Simulation summary

DFT-PBE predicts that Cs4NaGdTe4 (I-4) has a volume per atom of 55.4 Å³/atom.
DFT (r2SCAN) predicts that Eu1 Ga1 Ni1 (Pnma) has a net magnetic moment μ of 0.00 μ_B/atom.
r2SCAN+U fit to orders, Monte Carlo gives Cr1 F6 K1 Ni1 (P4mm) a Néel point from a spin-model fit to magnetic orders of 103 K.
DFT (r2SCAN) gives Co1 Na3 Ni2 O6 (C2/m) a formation enthalpy of -1.46 eV/atom.
r2SCAN+rVV10 gives Cr1 O5 S1 (P-1) a formation enthalpy of -1.72 eV/atom.
r2SCAN+U predicts that Cr2 O6 W1 (P312) has a formation enthalpy of -2.24 eV/atom.
r2SCAN+D4 predicts that N2 O7 S5 (P1) (spin polarization neglected) has a calculated band gap of 2.38 eV.
r2SCAN+D4 gives Ta2Mo2O11 (R-3m) a volume per atom of 15.4 Å³/atom.
r2SCAN+rVV10 gives ordered Hf$_{0.5}$Zr$_{0.5}$I$_2$ (P2$_1$/m) a net magnetic moment μ of 0.00 μ_B/atom.
PBE0 gives olivine-type BeAl$_2$O$_4$ a calculated band gap of 9.13 eV. Experiment gives BeAl2O4 (Pnma) a band gap of 9.0 eV (chrysoberyl, single crystal).
DFT (r2SCAN) predicts that Mo1 N2 W2 (R-3m) has a net magnetic moment μ of 0.00 μ_B/atom.
r2SCAN+U+rVV10 gives Cl8 Co3 Cs2 (Cmmm) a largest atomic magnetic moment of 2.65 μ_B, a J$_s$ of 0.00 T and a min(E$_{non}$-FM) − E$_{FM}$ of -64 meV per magnetic atom.
r2SCAN with spin-orbit coupling in second variation predicts that Bi2MnTe3I2 (R-3m) has an orbital magnetic moment of the most magnetic atom (r2SCAN) of 0.015 μ_B.
DFT (LDA) gives Mn1 Sb2 (Pnnm) a formation enthalpy of 0.03 eV/atom.
the learned potential PET-OMATPES, at its own relaxed structure and not DFT's predicts that KCuCoS3 (Cmcm) has a volume after relaxation with a machine learning potential of 18.82 Å³/atom, a ML-potential energy of formation for structures optimised with the same potential of -0.581 eV/atom and a MLIP energy above competing phases (MLIP-relaxed structures) of 136 meV/atom.
r2SCAN+U+rVV10 predicts that Fe$_3$(HPO$_4$)$_2$(OH)$_5$·2H$_2$O (P1) has a volumetric mass density of 3.01 g/cm^3 and a decomposition energy (negative if stable) of 32 meV/atom.
r2SCAN+rVV10 predicts that Be2 Pt1 Rb2 Se4 (C2/m) has a net magnetic moment μ of 0.00 μ_B/atom.
r2SCAN+rVV10 predicts that I5 Nb1 (P-1) has a net magnetic moment μ of 0.00 μ_B/atom.
DFT (r2SCAN) gives the (101) surface of MgPd2Si2 (I4/mmm) a γ$_{surf}$ of 0.97 J/m2.
r2SCAN+D4 predicts that Bi2Hg6Te9 (Cm) has a net magnetic moment μ of 0.00 μ_B/atom.
r2SCAN+rVV10 gives Br6 Cs1 Sr1 Y1 (Pc) a volume per atom of 39.8 Å³/atom.
HSE06, on r2SCAN's cells gives Ca4LaSbTe4 (I4/m) a rate of change of the HSE06 band gap with pressure of -65.0 meV per GPa and a dE_g/d(ln V) (HSE06) of 2.73 eV.
r2SCAN+rVV10 gives GeBr (P-3m1) a formation enthalpy of -0.40 eV/atom.
DFT (r2SCAN) predicts that Co1 N1 Sc1 (P4/nmm) has a net magnetic moment μ of 0.00 μ_B/atom.
hybrid DFT (HSE06) predicts that Al2 P2 Sr1 (P6$_3$/mmc) has a net magnetic moment μ of 0.00 μ_B/atom.
r2SCAN+rVV10 predicts that Sb2Se2S (Pnma) has a calculated smallest direct gap of 1.28 eV. Experiment gives Sb2Se2S (alloy, Pnma) a band gap of 1.25 eV (nanostructure, optical absorption).
DFT-PBE predicts that Er3Pt2Ge3 (Cmcm) (no spin) has a volumetric mass density of 11.41 g/cm^3 and an electronic density of states at the Fermi level N(E$_F$) of 0.27 per eV per atom.
r2SCAN+rVV10 predicts that BaCuSi2O6 (P4/mmm) has a formation enthalpy of -2.71 eV/atom.
DFT-PBE predicts that Ba3BiI3 (Pm-3m) has a formation enthalpy of -1.56 eV/atom.
r2SCAN+rVV10 predicts that O'-form P$_2$O$_5$ has a net magnetic moment μ of 0.00 μ_B/atom.
DFT (r2SCAN) gives Ca1 Ni1 O2 (R-3m) a volume per atom of 11.0 Å³/atom.
hybrid DFT (HSE06) gives Hf1 Li2 Mg1 S4 (I-4m2) a calculated band gap of 1.76 eV.